First-principles data

tetragonal ordered Cd0.2Zn0.8Se (I-4m2); r2SCAN+rVV10; energy of formation -0.80 eV per atom
monoclinic Sc2Se2O10Te (P2_1/c); r2SCAN+rVV10; volume 14.4 Å³ per atom [lab value: volume = 14.64 Å³/atom (298 K, diffraction)]
rhombohedral ordered ScTe0.5S0.5 (R3m); r2SCAN; net moment 0.00 μB per atom
tetragonal In2CuLiSe4 (I-4); an optimally tuned hybrid (PBE-based, with a spin-orbit correction); computed excess of the least direct gap over the band gap, by the optimally tuned hybrid 0.00 eV
monoclinic barium trimolybdate (BaMo3O10) (P2_1/c), K substituting for Ba; the study of a defect (r2SCAN, against HSE06's band edges); defect's formation energy in mid-gap, under the growth that favours it 0.91 eV
monoclinic ZrHf2O (Cc); r2SCAN; energy of formation -1.48 eV per atom
Th2Pd2Au (P4/mbm); r2SCAN; net moment 0.00 μB per atom
monoclinic HfSi2O6 (C2/c); r2SCAN; shear modulus 56 GPa; Young's modulus 139 GPa